Calculated properties

ordered GaP$_{0.5}$As$_{0.5}$ (P3m1) | DFT-PBE | atomic volume 23 A^3/atom
ordered Ta$_{0.5}$Nb$_{0.5}$N (Pmm2) | DFT-r2SCAN | atomic volume 11 A^3/atom
AlBP$_{2}$ (R3m) | PET-OMAD-S (machine-learned potential) | atomic volume 16 A^3/atom
rock-salt SrSe (Fm-3m), -0.8% uniaxial strain along [110] | r2SCAN+D3(BJ) | atomic volume 30 A^3/atom; vs expt.: unstrained SrSe (Fm-3m): volume = 30.23 Å³/atom (diffraction)
ordered Ga$_{0.5}$Al$_{0.5}$P (P3m1) | PET-MAD-S 1.6+D3(BJ) (machine-learned potential) | atomic volume 20 A^3/atom
delafossite RhCuO$_{2}$ (R$\bar{3}$m) | MACE-MPA-0 (machine-learned potential) | atomic volume 12 A^3/atom; vs expt.: volume = 11.71 Å³/atom (diffraction)
hexagonal rhenium diboride (P6$_{3}$/mmc) | DFT-r2SCAN | atomic volume 9 A^3/atom; vs expt.: volume = 9.08 Å³/atom (diffraction)
hexagonal-diamond Ge (P63/mmc) | PET-OMAD-S (machine-learned potential) | atomic volume 23 A^3/atom; vs expt.: Ge (Fd-3m): volume = 22.64 Å³/atom (298 K, diffraction)
rock-salt PbTe (Fm-3m) | DFT-PBEsol | atomic volume 33 A^3/atom; vs expt.: volume = 33.60 Å³/atom (diffraction)
wurtzite boron phosphide | DFT (LDA) | atomic volume 11 A^3/atom; vs expt.: BP (F-43m): volume = 11.68 Å³/atom (diffraction)
zinc-blende gallium arsenide | RPBE+SOC | atomic volume 25 A^3/atom; vs expt.: volume = 22.59 Å³/atom (diffraction)
InBNP (P3m1) | DFT (LDA) | atomic volume 13 A^3/atom